compound & space group & case & expt. & method & result \\
\hline
IrThC & P4$_2$/mmc, #131 & - & - & DFT-PBE & total magnetic moment per atom 0.00 μ_B/atom \\
KB$_2$F$_7$ & C2, #5 & - & - & DFT-r2SCAN & total magnetic moment per atom 0.00 μ_B/atom \\
BiPtPd & I4/mmm, #139 & - & - & DFT-PBE & crystal density 14.28 g/cm3; energy above the lowest-energy combination of other phases 29 meV/atom; energy of cohesion 4.13 eV per atom; density of states at the Fermi level 0.56 per eV per atom \\
PdRaH$_2$ & P3$_1$21, #152 & - & - & DFT-r2SCAN & frequency ω of the phonon with the highest Raman intensity 1497 cm-1; differential Raman cross-section per unit volume of the most intense peak above 50 cm⁻¹ 71274.4 10⁻⁹ per cm and steradian; total Raman scattering efficiency above 50 cm⁻¹ (excluding LO modes) 191790 10⁻⁹ per cm and steradian; integrated intensity of the strongest Raman peak relative to the total above 50 cm⁻¹ (LO modes excluded) 37 %; highest Γ-point phonon frequency without LO–TO splitting 1497 cm-1 \\
AlS$_4$ & I4$_1$/amd, #141 & - & - & r²SCAN+rVV10 & atomic volume 24.1 Å^3/atom \\
CsCuTeO3 & C2/m & - & - & DFT-r2SCAN & atomic volume 21.6 Å^3/atom \\
PdBiTe & P$\bar{3}$m1, #164 & - & PdBiTe (michenerite, P213): density 10 g/cm³ (calculated from X-ray cell) & r²SCAN+rVV10 & crystal density 9.61 g/cm3; energy of cohesion 3.44 eV per atom; density of states at the Fermi level 0.416 per eV per atom \\
BeCaSi & P$\bar{6}$m2, #187 & - & - & DFT-r2SCAN & crystal density 2.24 g/cm3; energy above the lowest-energy combination of other phases 50 meV/atom; energy of cohesion 3.90 eV per atom; density of states at the Fermi level 0.35 per eV per atom \\
CoScSi$_2$ & Cmcm, #63 & compare: mixture & - & PBEsol against the same mixture & PBEsol energy relative to the mixture of competing phases 67 meV/atom \\
AuCs$_3$I$_2$ & I4/mmm, #139 & - & - & r²SCAN+rVV10 & highest value of the Brillouin figure n⁷p²/(ρv) 514 10⁻⁹ m² s/kg; pressure coefficient of the mean refractive index 55.60 10⁻³ per GPa; largest longitudinal-mode acousto-optic figure of merit 86.5 10⁻¹⁵ s³/kg \\
SbBr$_3$ & P6$_3$/mcm, #193 & - & SbBr3 (P212121): volume 34.39 Å³/atom (diffraction) & r²SCAN+rVV10 & atomic volume 34.6 Å^3/atom \\
MgO$_2$ & Pnnm, #58 & - & MgO2 (Pa-3): density 3.3 g/cm³, cohesive energy 303.6 kcal/mol (single crystal, atomization enthalpy at 298.15 K) & r²SCAN+rVV10 & crystal density 3.28 g/cm3; energy above the lowest-energy combination of other phases 138 meV/atom; energy of cohesion 4.41 eV per atom \\